| compound | space group | case | theory | remark | result | expt. |
|---|---|---|---|---|---|---|
| Na2CoSnO4 | C2/m | -1% biaxial strain in the (001) plane | r²SCAN+rVV10 | doubtful | directionally averaged hole effective mass (harmonic mean) 5.804 m0 | - |
| LaYNb2O8 | I-4 | on the lattice of LaScNb2O8 | PBE | doubtful | directionally averaged hole effective mass (harmonic mean) 1.897 m0 | - |
| wurtzite zinc monoxide | - | +2% uniaxial strain along [1-100] | PW91 | - | directionally averaged hole effective mass (harmonic mean) 0.473 m0; E(ε) − E(0) 1.365 meV atom⁻¹; uniaxial tensile stress (negative in compression) 2.060 GPa | unstrained ZnO (wurtzite, P63mc): hole mass = 0.6 m_e (298 K) |
| WMoSTe3 | P3m1 | +2% uniaxial strain along [11-20], other dimensions held | rev-vdW-DF2 | - | directionally averaged hole effective mass (harmonic mean) 0.987 m0; E(ε) − E(0) 4.005 meV atom⁻¹; uniaxial tensile stress (negative in compression) 2.792 GPa | - |
| GeSiN2O | Cm | -2.25% biaxial strain in the (100) plane | r2SCAN | - | directionally averaged hole effective mass (harmonic mean) 1.890 m0; E(ε) − E(0) 13.40 meV atom⁻¹; average in-plane stress (σxx + σyy)/2 (tensile > 0) -7.257 GPa | - |
| W2SSe3 | P-3m1 | - | GFN1-xTB (tight binding) | - | directionally averaged hole effective mass (harmonic mean) 0.726 m0 | - |
| WMoSe2Te2 | P3m1 | -1% biaxial strain in the (0001) plane | MS2 | - | directionally averaged hole effective mass (harmonic mean) 1.337 m0 | - |
| Ge8S2Se5Te | Pm | +1% uniaxial strain along [100] | rev-vdW-DF2 | - | directionally averaged hole effective mass (harmonic mean) 0.420 m0; E(ε) − E(0) 0.070 meV atom⁻¹; uniaxial tensile stress (negative in compression) 0.186 GPa | - |
| Mg3ZnS4 | C2/m | +2.4% biaxial strain in the (010) plane | LAK | - | directionally averaged hole effective mass (harmonic mean) 0.723 m0 | - |
| BaSrZr2O6 | Cmcm | - | PBE | doubtful | directionally averaged hole effective mass (harmonic mean) 2.131 m0 | - |
| dizinc stannate | Pbam | -0.5% biaxial strain in the (001) plane | PBE | doubtful | directionally averaged hole effective mass (harmonic mean) 2.554 m0 | - |
| ZrPCl | P3m1 | - | PBE+D3(BJ) | doubtful | directionally averaged hole effective mass (harmonic mean) 1.230 m0 | - |
| rhombohedral tungsten(IV) sulfide | - | -3.6% biaxial strain in the (0001) plane, other dimensions held | vdW-DF-C09 | - | directionally averaged hole effective mass (harmonic mean) 0.731 m0; E(ε) − E(0) 47.66 meV atom⁻¹; average in-plane stress (σxx + σyy)/2 (tensile > 0) -13.18 GPa | WS2 (single layer, P63/mmc): hole mass = 0.4 m_e (monolayer, film, 110 K, ARPES) |
| GaAl5P6 | Cm | - | LDA | - | directionally averaged hole effective mass (harmonic mean) 0.308 m0 | - |
| HgBe3S3Se | P3m1 | - | WC | - | directionally averaged hole effective mass (harmonic mean) 0.631 m0 | - |
| Al2SeS | P3m1 | at 4.5 GPa | r²SCAN+rVV10 | - | directionally averaged hole effective mass (harmonic mean) 0.439 m0 | - |